DFT results

Task: estimate the GW (G0W0 from PBE) result for ScAlCl6 [R-3, No. 148].
Answer: theoretical E_gap 5.53 eV

Q: What does rev-vdW-DF2 give for TaAsCl [R3m, No. 160]?
A: The density of states within about 0.2 eV of the Fermi energy is 0.547 states/eV per atom and the Fermi-surface average of vF is 3.594 10⁵ m/s.

Q: What does LDA give for the (101) surface of LaRu2P2 [I4/mmm] (11.3 Å film)?
A: The work function φ is 4.88 eV.

Q: What does r2SCAN give for a sheet of CuScAsCl [R3m] (2 layers)?
A: The density of states within about 0.2 eV of the Fermi energy is 0.464 states/eV per atom, the electron spin polarization in an energy window around EF is 41.51 % and the maximum local spin moment is 0.293 Bohr magnetons.

Q: What does HSE06@PBE give for a sheet of tungsten sulfide selenide [C2/m, No. 12] (2 layers)?
A: The electron affinity is 3.40 eV.

Experimentally, the (11-20) surface of Re (P63/mmc) has a work function of 5.08 eV (single crystal, (11-20) face, clean surface, field emission).
Q: What does PBEsol give for hcp rhenium (11-20) [P6_3/mmc, No. 194] (9.7 Å film)?
A: The work function φ is 3.99 eV.

Measurements on MgO (Fm-3m) find a mean surface energy of 1 J/m² (298 K, in vacuum).
Task: estimate the PBEsol result for magnesium monoxide (110) [Fm-3m, No. 225] (6.0 Å film) (remark: doubtful: it includes the strain energy of another functional's geometry).
Answer: surface energy 2.52 J m⁻²

Task: estimate the r2SCAN result for Ga_{Si} in ordered Ge0.75Si0.25O2 [C2/m, No. 12] (1 in 4).
Answer: theoretical maximum gap around the Fermi energy 3.131 eV and theoretical occupied-unoccupied gap 0.000 eV

Q: What does PBE give for a sheet of ordered Hf0.5Zr0.5Sn2S6?
A: The ionisation energy is 6.66 eV.

Experimentally, YB2C2 (P4/mbm) has a = 5.351, c = 3.561 Å (powder X-ray diffraction).
Q: What does PBEsol give for YB2C2 [P4/mbm]?
A: The a-axis length is 5.327 angstrom, the unit-cell parameter c is 3.493 angstrom, the ρ is 4.508 g/cc, the average nearest-neighbor distance is 1.746 angstrom and the shortest nearest-neighbor distance is 1.519 angstrom.

Task: estimate the SevenNet-l3i5+D3(BJ) (machine-learned potential) result for V_{W}^0 (site 2 of 3) in ordered W0.75Mo0.25STe [P3m1, No. 156] (36-atom cell, from the pure elements).
Answer: E_form 2.29 eV

Q: What does MACE-MPA-0 (machine-learned potential) give for N_{P} (next to 2 Al and 2 Ga) in ordered In0.25Ga0.5Al0.25P [P-4m2, No. 115] (1 in 16)?
A: The substitutional energy is 0.40 eV.

Experimentally, Cu (Fm-3m) has a mean surface energy of 1.78 J/m².
Q: What does r2SCAN+D3(BJ) give for face-centered cubic copper (111) (12.6 Å film) (remark: doubtful: it includes the strain energy of another functional's geometry)?
A: The surface energy is 1.99 J m⁻².

Q: What does PBE give for MgCr2Se4 [Fd-3m]?
A: The average volume per atom is 22.2 Å^3/atom.

Task: estimate the LDA result for V_{Al}^0 (site 2 of 2) in rhombohedral tetraaluminium tricarbide (28-atom cell).
Answer: average outward breathing displacement of the defect's nearest neighbours 0.158 angstrom and maximum change in position of a host atom 0.296 angstrom

Task: estimate the SevenNet-l3i5 (machine-learned potential) result for Ga5Sb4Bi [R3m, No. 160].
Answer: lowest Γ-point phonon frequency excluding acoustic modes (imaginary reported as negative) 24.60 cm-1